When rock-salt PbTe (Fm-3m) is calculated with LMBJ, the calculated energy band gap is 1.2 eV. As measured, it has a band gap of 0.31 eV (cubic, 298 K).

When ordered Sc<sub>2</sub>In<sub>0.5</sub>Ga<sub>0.5</sub>S (P-6m2, hexagonal) (superlattice with 1/1 periodicity) is calculated with HSE06, the calculated energy band gap is 0.0 eV.

When ordered Hf<sub>1.5</sub>Zr<sub>1.5</sub>Ru<sub>2</sub>Ir (P4/mmm, tetragonal) (superlattice with 1/1 periodicity) is calculated with HSE12s, the calculated energy band gap is 0.0 eV.

When AlNbW<sub>2</sub> (P4/mmm, tetragonal) is calculated with LDA, the calculated energy band gap is 0.0 eV.

When AlNiPdTi (F-43m, cubic) is calculated with LDA, the calculated energy band gap is 0.0 eV.

We ran HSE06 on AlB2-type B<sub>2</sub>Lu (P6/mmm, hexagonal) and found that its calculated energy band gap is 0.0 eV.

We ran revM11 on SnSeS (P3m1) (2 + 2 superlattice) and found that its calculated energy band gap is 5.8 eV. As measured, SnSeS (alloy, P-3m1) has a band gap of 1.59 eV (nanostructure, diffuse reflectance).

When AlCo<sub>2</sub> (Fd-3m, cubic) is calculated with r2SCAN, the calculated energy band gap is 0.0 eV.

When Zr2SnPt (Amm2) (1 + 1 superlattice) is calculated with HSE12s, the calculated energy band gap is 0.0 eV.

We ran MS-B86bl on Ta3Nb3Zn2 (R32) (1 + 1 superlattice) and found that its calculated energy band gap is 0.0 eV.

When MgZnC3 (P2/c) (2 + 2 superlattice) is calculated with HSE06, the calculated energy band gap is 1.7 eV.

When MoSe<sub>2</sub>Te<sub>2</sub>Ti (P3m1, trigonal) is calculated with LDA, the calculated energy band gap is 0.0 eV.

We ran MS-PBEl on ordered Cs<sub>0.5</sub>Rb<sub>0.5</sub>AgCdSe<sub>2</sub> (P-4m2, tetragonal) (superlattice with 2/2 periodicity) and found that its calculated energy band gap is 1.1 eV.

We ran r2SCAN on PdPtZr<sub>6</sub> (Pm-3, cubic) and found that its calculated energy band gap is 0.0 eV.

We ran HSE06 on Cu<sub>2</sub>Nb (Fd-3m, cubic) and found that its calculated energy band gap is 0.0 eV.

We ran v2-sregTM on BiHf<sub>6</sub>InMn (P-6, hexagonal) and found that its calculated energy band gap is 0.0 eV.

We ran LDA on Sn2ZnCdTe4 (P3m1) (1 + 1 superlattice) and found that its calculated energy band gap is 0.0 eV.

When ordered Mg<sub>0.5</sub>Hg<sub>0.5</sub>S (I-42d, tetragonal) is calculated with SOGGA, the calculated energy band gap is 1.3 eV.

When B2 AlRu is calculated with HSE06, the calculated energy band gap is 0.0 eV. In experiments on it, the band gap is 0 eV (metallic, no gap).

When Cu<sub>2</sub>Ni<sub>2</sub>RhTi (P-4m2, tetragonal) (superlattice with 2/2 periodicity) is calculated with WC, the calculated energy band gap is 0.0 eV.

When Cu3Ti (Pmmn) is calculated with AM05, the calculated energy band gap is 0.0 eV.

When Br<sub>2</sub>F<sub>4</sub>HfRb<sub>2</sub> (C2/m, monoclinic) is calculated with HSE06, the calculated energy band gap is 6.3 eV.

We ran HSE06 on ordered ScMnSi<sub>0.75</sub>Ge<sub>0.25</sub> (Pm, monoclinic) and found that its calculated energy band gap is 0.0 eV.

We ran PBEsol+DMFT on CaPbCu4O6 (Pmm2) (1 + 1 superlattice) and found that its calculated energy band gap is 1.5 eV.